Simulation summary

Mg2OsH6 [Fm-3m]
functional: PBEsol
lattice parameter a: 6.613 Å
mass density: 5.625 g/cm^3
mean distance to the closest neighbouring atom: 1.838 Å
min. internuclear distance: 1.695 Å
lab value: a = 6.683 Å (K2PtCl6 type, powder, X-ray and neutron diffraction)

cubic BaSnO3 [Pm-3m]
functional: r2SCAN+D3(BJ)
electron effective mass: 0.20 m₀
lab value: BaSnO3 (cubic perovskite, Pm-3m): electron mass 0.19 m_e (film, 1.6e+19 carriers per cm³, n-type, at or below this carrier density)

NbSnS2Se2 [No. 156], S-site Bi (next to 3 Nb), substitution level 1/8
functional: PBE+D3(BJ)
lattice parameter a: 3.594 Å
unit-cell parameter c: 11.88 Å
avg. dopant–NN distance (3 neighbors): 2.972 Å
relative change in mean atomic volume: 2.020 %

ZnSnCTe [No. 160]
functional: MACE-MPA-0 (machine-learned potential)
Voigt–Reuss–Hill shear modulus: 14.67 GPa
VRH-averaged elastic modulus E: 40.54 GPa
elastic stiffness coefficient c11: 79.27 GPa
elastic stiffness coefficient c12: 38.94 GPa
elastic stiffness coefficient c13: 42.84 GPa
elastic stiffness coefficient c33: 113.3 GPa

NbPt2Al3 [Pmc21], (110) surface, 7.4 Å film
functional: r2SCAN
average DOS within approximately ±0.2 eV of the Fermi level: 0.471 states/eV per atom

GeBiSbSe4 [No. 160], nanosheet, 1L
functional: rev-vdW-DF2
mean distance to the closest neighbouring atom: 2.804 Å
thickness d from the bottommost to the topmost atom: 10.60 Å
lattice parameter a: 4.029 Å

In8TeSeS6 [Cm]
functional: RPBE+D3
computed band gap Eg: 1.3 eV

ordered NbAs0.5P0.5 (010) [No. 44], 15.3 Å thick film
functional: WC
average DOS within approximately ±0.2 eV of the Fermi level: 0.444 states/eV per atom

beta-Sn-type indium monoantimonide (100), 14.5 Å thick film
functional: PBEsol
surface energy γ: 0.4 J m-2

InAl2Sb3 [I-4m2], neutral H interstitial, 30-atom cell
functional: TPSS
net spin magnetisation per cell: 1 μ_B
largest atomic spin magnetic moment: 0.183 μ_B

Ta2S5 [C2/m]
functional: MACE-MPA-0 (machine-learned potential)
remark: doubtful: it includes the strain energy of another functional's geometry
formation energy: -0.8 eV atom⁻¹

MnP-type PdSi [Pnma], (100) surface, 11.1 Å film
functional: WC
average DOS within approximately ±0.2 eV of the Fermi level: 0.359 states/eV per atom

CoNiGe2 (010) [No. 31], 16.0 Å thick film
functional: PET-OMat-S (machine-learned potential)
surface energy γ: 1.9 J m-2

Li2NbBiO6 [R-3]
functional: SevenNet-l3i5 (machine-learned potential)
bulk modulus: 121 GPa

YCo2B2 [No. 139], Co-site Pd, substitution level 1/10
functional: r2SCAN
average DOS within approximately ±0.4 eV of the Fermi level: 0.342 states/eV per atom

orthorhombic perovskite magnesium metagermanate (100), 7.7 Å thick film
functional: PBEsol
surface energy γ: 1.5 J m-2

HfSSe [Pm], neutral Hf interstitial, 24-atom cell, from the pure elements
functional: optB88-vdW
remark: doubtful: it includes the strain energy of another functional's geometry
E_form: -1.1 eV

Zn3InSe3S [No. 123]
functional: PET-OMat-S (machine-learned potential)
remark: doubtful: the cell and its end members may not have kept one structure
alloy formation enthalpy from the Pm-3m parent compounds In4Se3S and Zn4Se3S: 1.598 meV atom⁻¹

ordered Sn0.5Ge0.5 [No. 164], Ge-site Sb, substitution level 1/18
functional: r2SCAN+SOC
remark: doubtful: it includes the strain energy of another functional's geometry
substitution energy: 0.2 eV

orthorhombic magnesium silicon nitride (100) [No. 33], 5.3 Å thick film
functional: HSE06@PBE
computed band gap Eg: 3.5 eV
lab value: bulk MgSiN2 (wurtzite-type superstructure, orthorhombic, Pna21): band gap 5.6 eV (powder, X-ray absorption and emission spectroscopy)

ruthenium(IV) sulfide [No. 58]
functional: PET-OMAD-S (machine-learned potential)
mean atomic volume: 15 Å^3/atom
lab value: RuS2 (Pa-3): volume 14.72 Å³/atom (diffraction)

MgZn2-type ZrRu2
functional: revPBE
average DOS within approximately ±0.4 eV of the Fermi level: 1.008 states/eV per atom

YScInN3 [No. 44]
functional: HSE06
computed smallest direct gap: 2.738 eV

lithium fluoride (110), 10.1 Å thick film
functional: r2SCAN
EA: 0.6 eV
lab value: LiF (Fm-3m): electron affinity 1 eV (nanostructure, 15 nm nanocrystalline film on Si(001), not epitaxial, (e)